Computed values

We ran DFT (LDA) on Mo₂SSe₂Te (Pm, No. 6) ((001) in-plane biaxial strain of -2%) and found that its volume per atom is 19 Å³ per atom. We ran PET-OMat-S (machine-learned potential) on Mg2Zr2Hg (I4/mmm) and found that its bulk modulus B is 68 GPa. We ran r2SCAN+D3(BJ) on GaAlTeS2 (Cmc21) and found that its formation enthalpy is -0.8 eV per atom. We ran CAM-B3LYP on PbGaAlS4 (P4/nbm) and found that its theoretical smallest valence-to-conduction band gap at the same k-point is 5.492 eV, its Voigt–Reuss–Hill shear modulus is 21.34 GPa, its E_Hill is 54.30 GPa, its elastic stiffness coefficient c11 is 56.55 GPa, its elastic stiffness coefficient c12 is 30.41 GPa and its elastic stiffness coefficient c13 is 18.58 GPa. When MnTiF₆ (Fm3̄m, No. 225) (ε_[111] = +1%, uniaxial) is calculated with DD-RSH-CAM, the net magnetization is 0.6 μ_B/atom. When ZnC₄H₄SeS₃ (P1, No. 1) is calculated with hybrid DFT (HSE06) (remark: doubtful: it includes the strain energy of another functional's geometry), the mixing energy relative to ZnC₄H₄S₄ and ZnC₄H₄Se₄ in the C2 structure is 1.337 meV atom⁻¹. When NaSr2InI2Br4 (P1) (at 2 GPa) is calculated with r2SCAN+D3(BJ) (remark: without LO-TO splitting), the top zone-centre optical mode is 192 cm-1. When defect chalcopyrite HgGa₂S₄ is calculated with DFT (r2SCAN), the volume per atom is 23 Å³ per atom. In the lab, it shows a volume of 22.21 Å³/atom (diffraction). When Pd₂PtSn₄ (C2/m, No. 12) is calculated with MACE-MPA-0 (machine-learned potential), the bulk modulus B is 93 GPa. We ran hybrid DFT (HSE06) on BaIr₂Ru (R3m, No. 160) and found that its volume per atom is 24 Å³ per atom. When HgMg3STe3 (P3m1) is calculated with MACE-MPA-0 (machine-learned potential), the Voigt–Reuss–Hill shear modulus is 13.42 GPa, the E_Hill is 35.90 GPa, the elastic stiffness coefficient c11 is 58.69 GPa, the elastic stiffness coefficient c12 is 32.57 GPa, the elastic stiffness coefficient c13 is 24.04 GPa and the elastic stiffness coefficient c33 is 53.82 GPa. We ran DFT-PBEsol on TiAgB (Cmcm, No. 63) ((100) in-plane biaxial strain of -2.4%) and found that its volume per atom is 12 Å³ per atom.